Formula; Symmetry; Case; Method; Average volume per atom [Å^3/atom]; measured
ZnAl2O4 (zinc aluminum oxide); Imma; -; DFT-PBEsol; 9.5; ZnAl2O4 (Fd-3m): volume = 9.44 Å³/atom (diffraction)
wurtzite MgTe; -; under 2 GPa; mBEEF; 32.2; MgTe (P63mc) at ambient pressure: volume = 33.00 Å³/atom (diffraction)
Ta4InGeN2; P-6m2; -; optB86b-vdW; 14.7; -
GeSiC; P3m1; under 6 GPa; DFT-r2SCAN; 13.4; -
Be2Zn2STe3; Pmm2; -; PET-MAD-S 1.6 (machine-learned potential); 23.2; -
K2Cd2F4BrCl; I4mm; -; r2SCAN+D4; 21.7; -
Ca3Mg2Cu2As4 (calcium magnesium copper arsenide); P-3m1; -; DFT-r2SCAN; 21.3; -
Ca-Au-Zn compound Ca4AuZn; P4/mmm; -; optB88-vdW; 29.6; -
Rh-Pt compound RhPt5; C2/m; ε_[100] = +3.6%, uniaxial; DFT-r2SCAN; 15.2; -
ScCu2Al3; P6/mmm; -; MS-B86bl; 15.8; -
CuInSiGeO6; R3; -; SG4; 9.5; -
CdSiF6; R-3; -2% biaxial strain in the (10-10) plane; SevenNet-0 (machine-learned potential); 13.3; -
Sc-Ag-Zn compound Sc3Ag2Zn3; P-62m; -; HSE12s; 19.6; -
LiSiNO; R3m; -; PET-OMat-S (machine-learned potential); 9.7; -
Ta-Mn-Ir-Ni compound TaMnIrNi; Pmmm; -; DFT-PBEsol; 13.1; -
HfNb3C4 (hafnium niobium carbide); Pm-3m; -; SCAN+rVV10; 11.4; -
Ni-Au-Ag-In compound NiAuAgIn; I-4m2; -; r2SCAN+rVV10; 16.1; -
ScPd4Au; F-43m; -; DFT-PBEsol; 16.2; -
L12 TaRh3; Pm-3m; +2.4% uniaxial strain along [001]; DFT-PBEsol; 14.4; unstrained TaRh3 (Pm-3m): volume = 14.38 Å³/atom (diffraction)
Rb2Te; P4/nmm; -; PBEsol+D3; 44.8; -
NbRh5; Cmmm; +2.4% biaxial strain in the (001) plane; DFT-r2SCAN; 14.6; -
Au3Al; Immm; -; r2SCAN+rVV10; 16.6; -
Ag-Al compound AgAl6; C2/m; -; BEEF-vdW; 16.7; -
Ti-Ta-Cr compound Ti2Ta2Cr; P-1; -; DFT-HSE06; 16.3; -
Ga-Ag compound GaAg3; P-6m2; -; DFT (LDA); 15.9; -
Na2Cu2SeTe; P-6m2; -; DFT-PBEsol; 21.7; -
Mg-La-Y compound MgLa2Y; P4mm; (001) biaxial strain, ε = -1.6%; SCAN; 32.2; -
Ti-Rh compound TiRh3; Pm-3m; ε_[001] = +1.5%, uniaxial; optB88-vdW; 14.3; unstrained TiRh3 (Pm-3m): volume = 13.96 Å³/atom (diffraction)
Zr-Pd compound Zr8Pd; I4/mmm; -; DFT-PBEsol; 20.9; -
Co-Ni compound CoNi; R-3m; -; DFT-PBEsol; 10.4; -
Nb-Mo compound Nb5Mo3; P4/mmm; (100) biaxial strain, ε = -2%; HISS; 16.4; -
VW; Fd-3m; -; OFR2; 14.4; -